Computed values

Compound  Symmetry  Case  Method  Remark  Result  experiment
S  P3$_{1}$21  -  r²SCAN  doubtful  lattice constant a 4.601 Å  -
AlGa$_{6}$N$_{3}$As$_{4}$  R3m  -  PET-OMat-S (machine-learned potential)  -  volume 18.2 Å³ per atom  -
V$_{3}$ZnLi$_{2}$O$_{8}$  P31c  -  PBE+U  -  calculated gap between filled and empty bands at the mesh's k-points, which can be wider than the band gap (0 if under 0.1 eV) 1.82 eV  -
marcasite FeTe2  Pnnm  +1% uniaxial strain along [010]  SCAN  -  calculated band gap 0.46 eV  unstrained FeTe2 (Pnnm): band gap 0.35 eV (electrical transport)